DFT results

At the HSE06 level, AgAlTe2 (space group P-4m2) shows a calculated least direct gap of 1.43 eV. Measurements on AgAlTe2 (I-42d) find a band gap of 2.27 eV (300 K, room-temperature measurement quoted from Tell et al.).
According to Boltzmann equation in r²SCAN+rVV10, BaYAgTe3 (space group Cmcm) has a share of the lattice thermal conductivity that is tunnelling between modes at 300 K by the Boltzmann equation in r2SCAN of 8.51 %, a ratio of the best direction's lattice thermal conductivity to the worst's at 300 K by the Boltzmann equation in r2SCAN of 2.04, a lattice thermal conductivity in its worst direction at 300 K by the Boltzmann equation in r2SCAN of 0.97 W/(m K), a mean width of the phonons, as a share of their frequency, at 300 K by the Boltzmann equation in r2SCAN of 2.33 % and a mean lattice thermal conductivity at 300 K by the Boltzmann equation in r2SCAN of 1.41 W/(m K).
At the r²SCAN, for the best-conducting or the mean polarisation level, CuGePSe (space group R3m) (remark: above a zero of ε1 at 0.53 eV that is too damped to count) shows an energy of the lowest plasmon for the best-conducting or the mean polarisation of 17.83 eV.
According to r²SCAN with the coupling to phonons, Ti3NbC (space group C2/m) has a Sommerfeld coefficient γ in r2SCAN, with any correction for spin-orbit coupling of 15.83 mJ/(mol K²).